DFT results

crystal, space group, case, theory, remark, result, expt.
Rb2AlH5, P4/mmm, -, WC, -, electron effective mass 0.48 mₑ, -
Al₂BAs₃, #119, -, r2SCAN+D3(BJ), -, calculated minimum direct band gap 1.169 eV, -
silicon phosphide, #164, -, r2SCAN+D3(BJ), -, a 3.520 Å; c 7.611 Å; theoretical density 2.402 g/cm3; mean nearest-neighbour distance 2.256 Å; d_min(P–first shell) 2.256 Å; maximum distance from P to its first-shell neighbors 2.256 Å, SiP (Cmc21): density 2.4 g/cm³ (powder)
AgNi₂V, #123, -, PET-OMat-S (machine-learned potential), -, atomic volume 13 A^3/atom, -
TlTeH, #2, -, TASK, doubtful: the gap is so narrow that the bands may be inverted, directional harmonic mean hole mass ⟨1/m_h*⟩⁻¹ 1.419 mₑ, -
Zr₄SiC₂S, #187, -, rSCAN, -, atomic volume 16 A^3/atom, -
ZnNiBa, #194, -, LDA, doubtful: it includes the strain energy of another functional's geometry, ΔE_f 0.0 eV per atom, -
γ-titanium aluminide, #123, -, rSCAN, doubtful: it includes the strain energy of another functional's geometry, ΔE_f -0.5 eV per atom, formation enthalpy -72.7 kJ/mol
YSH, #187, -0.8% isotropic strain within the (11-20) plane, HSE06+BSE, -, refractive index at λ = 589 nm from the Bethe–Salpeter equation 3.017, -
GaNi₂Y₂, #71, +1.5% isotropic strain within the (001) plane, PET-OMat-S (machine-learned potential), -, frequency of the lowest Γ-point optical mode (negative values denote imaginary frequencies) 114.0 cm-1, -
2H-tin disulfide, -, -, PET-MAD-S 1.6+D3(BJ) (machine-learned potential), without LO-TO splitting, top zone-centre optical mode 354 cm-1, "highest zone-centre phonon 339 cm⁻¹ (single crystal, room-temperature far-infrared reflectivity)"
ordered Rb₀.₅K₀.₅S₃, #12, -, r²SCAN, -, theoretical density 2.306 g/cm3; mean nearest-neighbour distance 2.283 Å; a 8.978 Å; unit-cell edge length b 6.216 Å; c 8.210 Å; conventional unit cell angle β 95.09 °, -
Ag3PS4, P-43m, -, PBEsol, -, longitudinal sound speed in the polycrystalline material 4.213 km s⁻¹; aggregate shear-wave velocity V_S 1.745 km s⁻¹; Debye temperature from elastic constants 213.4 K, -
Ca2PdPtN2, Pmmm, -, PBEsol, doubtful, electron-phonon resistivity at 300 K 6 micro-ohm cm, -
MgPd2Ag, Fm-3m, -, r²SCAN, -, ΔE_f -0.4 eV per atom, -
Re5Ga, Cmmm, -1.5% biaxial strain in the (100) plane, r²SCAN, -, atomic volume 14 A^3/atom, -
In₃Hg₂Na₃Te₈, #81, -, r2SCAN+rVV10+SOC, doubtful: it includes the strain energy of another functional's geometry, ΔE_f -0.5 eV per atom, -
ZnRh₄La₂Ge₃, #115, -, MACE-MPA-0 (machine-learned potential), -, atomic volume 19 A^3/atom, -
alpha-yttrium dicarbide, -, uniaxial [110] strain of -1%, N12, -, frequency of the lowest Γ-point optical mode (negative values denote imaginary frequencies) 329.1 cm-1, -
rhombohedral Sb2Te3, R-3m, +1.2% shear strain between [1-100] and [11-20], MACE-MPA-0+D3(BJ) (machine-learned potential), -, elastic strain energy 0.317 meV per atom; shear stress 0.269 GPa, -
ZnPd₂Ti, #139, -, PBEsol, -, theoretical density 9.498 g/cm3; mean nearest-neighbour distance 2.700 Å; a 3.916 Å; c 7.434 Å; average Ti-site bond length (12 nearest neighbors) 2.723 Å, -
ordered In₀.₂₅Ga₀.₇₅P₀.₇₅As₀.₂₅, #160, -0.5% isotropic strain within the (0001) plane, PBEsol, -, elastic strain energy 0.562 meV per atom; average in-plane stress (σ_xx + σ_yy)/2 (tensile > 0) -0.825 GPa, -
Rb2ZnGeS4, I-42m, -, LDA, -, frequency of the lowest Γ-point optical mode (negative values denote imaginary frequencies) 64.95 cm-1, -
InNaH₄, #63, -, optB88-vdW, -, ΔE_f 0.0 eV per atom, -
epsilon-iron monosilicide, #198, +1% isotropic strain within the (001) plane, HSE06, -, calculated bandgap 1.4 eV, "unstrained FeSi (cubic B20, P213): band gap 0.07 eV (single crystal, infrared reflectivity)"
C, Fd-3m, -, rev-vdW-DF2, -, atomic volume 6 A^3/atom, "volume 5.67 Å³/atom (323 K, diffraction)"
BaV2PdO8, P-3, -1% biaxial strain in the (11-20) plane, DD-RSH-CAM, -, calculated minimum direct band gap 4.568 eV, -
PbSc₄Ge₃, #8, -, LDA, -, average DOS within approximately ±0.4 eV of the Fermi level 0.528 states/eV per atom; ΔH_mix relative to ScPb (Cmcm) and ScGe (Cmcm) 58.22 meV per atom, -
Cu₃Ag₂Ge, #166, -, PET-OMat-S (machine-learned potential), -, atomic volume 15 A^3/atom, -
B2 TiRu, #221, -, PBEsol, -, bulk modulus 234 GPa, -
Sr2SCl2, P-3m1, -, r2SCAN+D3(BJ), doubtful: it relaxed to a cell whose proportions differ from the given one's by over 8%, atomic volume 28 A^3/atom, -
VTi₂ZrN₄, #160, -, r²SCAN, -, average DOS within approximately ±0.2 eV of the Fermi level 0.496 states/eV per atom, -